Computed values

formula  symmetry  system  experiment  method  remark  result
orthorhombic NiMgO2  No. 47  [001] axis strained uniaxially by -1.5%  -  AM05  -  largest atomic spin magnetic moment 1.169 Bohr magnetons; ΔE vs. the undeformed cell 2.251 meV per atom; uniaxial stress σ (positive in tension) -5.106 GPa
monoclinic C2CuN2S2  No. 14  -  C2CuN2S2 (P-1): ordered moment = 0.3 μB (for Cu, at 1.4 K, by neutron diffraction, on a powder)  rVV10  -  largest atomic spin magnetic moment 0.431 Bohr magnetons
rhombohedral MoCl3  No. 167  -  -  PBEsol  -  largest atomic spin magnetic moment 1.760 Bohr magnetons
monoclinic MnHgSSe  No. 8  -  -  HSE06  not the ground state  largest atomic spin magnetic moment 4.546 Bohr magnetons
LaMnSbO6  P312  -2% biaxial strain in the (10-10) plane  -  B3PW91  -  largest atomic spin magnetic moment 2.873 Bohr magnetons
tetragonal MnCu2SiSe4  No. 121  biaxially strained by +1.6% in the (001) plane  -  rMGGAC  -  largest atomic spin magnetic moment 4.472 Bohr magnetons
tetragonal MnLiCsTe2  No. 119  +1.6% biaxial (001) strain at constant perpendicular cell length  -  MS-B86bl  not the ground state  largest atomic spin magnetic moment 4.416 Bohr magnetons; ΔE vs. the undeformed cell 2.559 meV per atom; average in-plane stress (σxx + σyy)/2 (tensile > 0) 0.724 GPa
DyAg3Ga2  P6/mmm  -  -  HSE06  -  largest atomic spin magnetic moment 4.358 Bohr magnetons
paramontroseite VO2  -  biaxially strained by -2.4% in the (010) plane  -  HSE12s  -  largest atomic spin magnetic moment 0.874 Bohr magnetons; ΔE vs. the undeformed cell 9.939 meV per atom; average in-plane stress (σxx + σyy)/2 (tensile > 0) -5.810 GPa
trigonal CuAcTeO6  No. 149  under +2.4% shear between [11-20] and [0001]  -  PBEsol+SOC  -  largest atomic spin magnetic moment 0.887 Bohr magnetons; maximum absolute local orbital moment 0.080 Bohr magnetons
NiO  Fm-3m  -  ordered moment = 2 μB (for Ni, bulk)  HSE06  not the ground state  largest atomic spin magnetic moment 1.742 Bohr magnetons
FrOsF6  R-3m  +1% biaxial strain in the (10-10) plane  -  HSE06  -  largest atomic spin magnetic moment 1.728 Bohr magnetons; ΔE vs. the undeformed cell 0.234 meV per atom; average in-plane stress (σxx + σyy)/2 (tensile > 0) 0.194 GPa
hexagonal NdCsS2  No. 194  at p = 3 GPa  -  r²SCAN  -  largest atomic spin magnetic moment 2.997 Bohr magnetons
1T-MnO2  No. 164  -  MnO2 (P42/mnm): ordered moment = 2.34 μB (for Mn)  HSE06  -  largest atomic spin magnetic moment 2.822 Bohr magnetons
VInF3  Pm-3m  -3% biaxial strain in the (111) plane, other dimensions held  -  PBEsol+U  -  largest atomic spin magnetic moment 2.694 Bohr magnetons; ΔE vs. the undeformed cell 14.96 meV per atom; average in-plane stress (σxx + σyy)/2 (tensile > 0) -5.942 GPa
monoclinic Er2Ba2O5  No. 12  -  -  r2SCANh  -  largest atomic spin magnetic moment 2.961 Bohr magnetons
rhombohedral AlRuCl6  No. 166  [0001] axis strained uniaxially by -1%  -  rVV10  not the ground state  largest atomic spin magnetic moment 0.737 Bohr magnetons; ΔE vs. the undeformed cell 0.574 meV per atom; uniaxial stress σ (positive in tension) -0.611 GPa
orthorhombic MnS  No. 36  fixed MnSe cell  unstrained MnS (α, Fm-3m): ordered moment = 5 μB (for Mn, 4.2 K)  HSE06  -  largest atomic spin magnetic moment 4.590 Bohr magnetons
Re3S3SeTe2  Cm  -  -  r2SCAN+D3(BJ)  -  largest atomic spin magnetic moment 0.472 Bohr magnetons
tetragonal O  No. 136  at p = 4.5 GPa  -  HSE06+D3  -  largest atomic spin magnetic moment 0.830 Bohr magnetons
monoclinic NbCrSr2O6  No. 12  [010] axis strained uniaxially by +1%  -  HSE06  not the ground state  largest atomic spin magnetic moment 2.555 Bohr magnetons; ΔE vs. the undeformed cell 1.007 meV per atom; uniaxial stress σ (positive in tension) 2.658 GPa
MnO  Cmc21  -1% biaxial strain in the (001) plane  unstrained MnO (rock-salt, Fm-3m): ordered moment = 4.7 μB (for Mn)  TASK  -  largest atomic spin magnetic moment 4.482 Bohr magnetons
cubic ZrMnF6  -  biaxially strained by +1% in the (001) plane  -  PBEsol+U  -  largest atomic spin magnetic moment 4.701 Bohr magnetons
rhombohedral AlCoIrTa  No. 160  biaxially strained by -3% in the (110) plane  -  MS1  -  largest atomic spin magnetic moment 1.604 Bohr magnetons